Crystal	Space group	System	Method	Remark	Result	experimental value
PbAlTe	R-3m	-	DFT-LDA	-	ΔE_f -0.01 eV atom⁻¹	-
Ru2Ga	P63/mmc	-	MACE-MPA-0 (machine-learned potential)	-	C44 24.47 GPa; Hill-averaged Poisson ratio 0.425; polycrystalline longitudinal sound velocity 5.402 km/s; v_t (polycrystal) 1.955 km/s; Debye temperature derived from elastic moduli 273.7 K	-
ordered AlP0.5Sb0.5	R3m	-2.4% equibiaxial strain in (11-20)	DFT-LDA	without LO-TO splitting	top zone-centre optical mode 444 1/cm	-
Ti3Sr2BaO9	P-3m1	-	MACE-MPA-0 (machine-learned potential)	-	bulk elastic modulus 174 GPa	-
InGaS2	Pmn21	on the lattice of InGaSe2	PBEsol0	-	calculated lowest direct bandgap 2.909 eV	-
ordered Na0.5Li0.5NbSe3	R32	-	GGA-PBE	-	length of lattice vector a 6.929 Å; c-axis lattice parameter 17.06 Å; D_calc 4.842 g/cm^3; average distance from each atom to its closest neighbor 2.584 Å; minimum distance from Se to its nearest neighbors 2.542 Å; largest Se–ligand distance in the first coordination shell 2.824 Å	-
NiFeP	Pm	+2% (010) biaxial strain, out-of-plane dimension fixed	PET-OMat-S (machine-learned potential)	-	E(ε) − E(0) 12.15 meV per atom; mean in-plane stress σ_∥ (positive = tensile) 8.410 GPa	-
Ti2AlCuO6	R3	-2.25% (0001) biaxial strain, out-of-plane dimension fixed	rev-vdW-DF2	doubtful	CBM effective mass 2.75 m_0	-
TlMn2V	Fm-3m	using the VMn2Al cell parameters	MACE-MPA-0 (machine-learned potential)	-	polycrystalline longitudinal sound velocity 6.054 km/s; v_t (polycrystal) 2.869 km/s; Debye temperature derived from elastic moduli 417.8 K	-
monoclinic indium monoselenide	C2/m	-	PET-MAD-S 1.6+D3(BJ) (machine-learned potential)	-	bulk elastic modulus 29 GPa	bulk modulus 44 GPa (equation-of-state fit)
CoIn2Ag3O6	C2/m	-	GGA-PBEsol	-	calculated band gap 0.40 eV	-
Zn7S4Se3	R3m	-	PBE+D3(BJ)	-	calculated band gap 1.51 eV	-
PtIrSi2	Pmc2_1	-	PW91	-	calculated band gap 0.00 eV	-
InAg	P4/mmm	-	DFT-LDA	-	length of lattice vector a 3.040 Å; c-axis lattice parameter 4.125 Å; D_calc 9.701 g/cm^3; average distance from each atom to its closest neighbor 2.979 Å; minimum distance from In to its nearest neighbors 2.979 Å; largest In–ligand distance in the first coordination shell 3.040 Å	-
WNbS3Se	-	atomically thin sheet	DFT-LDA	-	D(E) averaged from about 0.2 eV below to about 0.2 eV above E_F 0.442 states/eV per atom	-
Sn3Zn2HgP6	P-4m2	-	HSE06 hybrid DFT	-	calculated band gap 0.76 eV	-
PdPtGaAl	P4mm	on the lattice of PdNiGaAl	GGA-PBE	-	D(E) averaged from about 0.2 eV below to about 0.2 eV above E_F 0.352 states/eV per atom; average Fermi velocity 8.724 10⁵ m/s	-
ordered Hf0.5Zr0.5N	P4/mmm	using the HfTiN2 cell parameters	GGA-PBE	-	D(E) averaged from about 0.2 eV below to about 0.2 eV above E_F 0.284 states/eV per atom; average Fermi velocity 10.72 10⁵ m/s; Hill-averaged shear modulus G_H 198.0 GPa; Hill-averaged Young's modulus 508.4 GPa; C11 640.1 GPa; C12 361.5 GPa	-
ordered AuI0.5Br0.5	I4_1md	-	PBE+D3(BJ)	-	cell volume per atom 30.9 Å³ per atom	-
wurtzite InSb	P63mc	-	GGA-PBE	-	bulk elastic modulus 37 GPa	InSb (zincblende, F-43m): bulk modulus 46.5 GPa (ultrasonic)
magnesium phosphide	Pn-3m	-1.5% equibiaxial strain in (111)	SevenNet-0 (machine-learned potential)	-	lowest optical phonon frequency at Γ (imaginary shown as negative) 41.45 1/cm	-
ordered Mg0.5Zn0.5Sc2O4	F-43m	-2.4% axial strain in the [001] direction	GLLB-SC	-	calculated lowest direct bandgap 6.524 eV	-
Sn2AsI	R-3m	at 6 GPa	GGA-PBE	-	D(E) averaged from about 0.2 eV below to about 0.2 eV above E_F 0.162 states/eV per atom; average Fermi velocity 6.230 10⁵ m/s	-
ReIrLi2O6	R3	+2% equibiaxial strain in (0001)	SevenNet-0 (machine-learned potential)	-	cell volume per atom 10.4 Å³ per atom	-